DFT results

| formula | symmetry | system | lab value | functional | remark | result |
|---|---|---|---|---|---|---|
| Sn2Sb2Te5 | P-1 | P-1 order with 39% unlike pairs | - | PET-MAD-S 1.6 (machine-learned potential) | - | configurational energy (Cm ordering taken as zero) 3.542 meV atom⁻¹ |
| HCoS2 | Cmcm | - | - | DFT (PBEsol) | - | density 3.838 g/cm³; average distance from each atom to its closest neighbor 1.922 Å; unit cell dimension a 3.360 Å; cell length b 14.51 Å; c-axis lattice parameter 4.404 Å; ⟨d_NN⟩ (Co site, 6-fold coordination) 2.233 Å |
| Ag2PbO2 | C2/c | -4.5% biaxial strain in the (001) plane, other dimensions held | - | DFT (r2SCAN) | doubtful | m_h* (harmonic average over directions) 1.032 mₑ |
| cesium thallium iron fluoride Cs₂TlFeF₆ | Fm3̄m, No. 225 | - | - | DFT (PBEsol) | - | largest single-site spin moment (m_max) 4.322 Bohr magnetons |
| HfMoO4 | P21 | - | - | DFT (PBEsol) | - | electronic density of states near the Fermi level (within about 0.4 eV) 0.392 states/eV per atom |
| iron gallium nitride Fe₃GaN | Pm3̄m, No. 221 | - | - | DFT (PBEsol) | doubtful | electronic density of states near the Fermi level (within about 0.2 eV) 1.037 states/eV per atom |
| SiSn | R3m, No. 160 | - | - | LDA+SOC | doubtful | electronic density of states near the Fermi level (within about 0.4 eV) 0.151 states/eV per atom |
| iron platinum germanide Fe₆PtGe | P4/mmm, No. 123 | - | - | SevenNet-l3i5 (machine-learned potential) | doubtful: it relaxed to a cell whose proportions differ from the given one's by over 8% | elastic tensor component C44 46.61 GPa |
| tin monosulfide (SnS) | Cmce, No. 64 | - | SnS (Pnma): band gap = 1.1 eV | HSE06@PBE | - | calculated electronic band gap 1.06 eV |
| niobium hafnium oxide NbHf₃O₈ | P2/m, No. 10 | uniaxially strained by +2% along [010] | - | DFT (r2SCAN) | - | atomic volume 12.4 Å3/atom |
| yttrium scandium gallium nitride Y₂Sc₅GaN₈ | P4/mmm, No. 123 | (001) biaxial strain, ε = -2% | - | SevenNet-l3i5 (machine-learned potential) | - | atomic volume 11.9 Å3/atom |
| indium gallium aluminum nitride In₂GaAlN₄ | Pm, No. 6 | - | - | TASK | - | calculated minimum direct band gap 1.722 eV |
| bismuth sulfide (Bi₂S₃) | - | freestanding sheet, in-plane strain: +1.2%, biaxial | - | SevenNet-0 (machine-learned potential) | without LO-TO splitting | top zone-centre optical mode 239 cm⁻¹ |
| zinc-blende GaSb | F-43m | - | formation enthalpy = -41.9 kJ/mol, or -0.217 eV per atom | DFT (PBEsol) | - | ΔH_f -0.12 eV/atom |
| Sr₂RuO₂S₂ | I4/mmm, No. 139 | (110) biaxial strain, ε = +0.75% | - | DFT (PBEsol) | - | magnetic moment per atom 0.26 μB per atom |
| B2 ZrRh | - | - | volume = 17.89 Å³/atom (diffraction) | revTPSS | - | atomic volume 17.4 Å3/atom |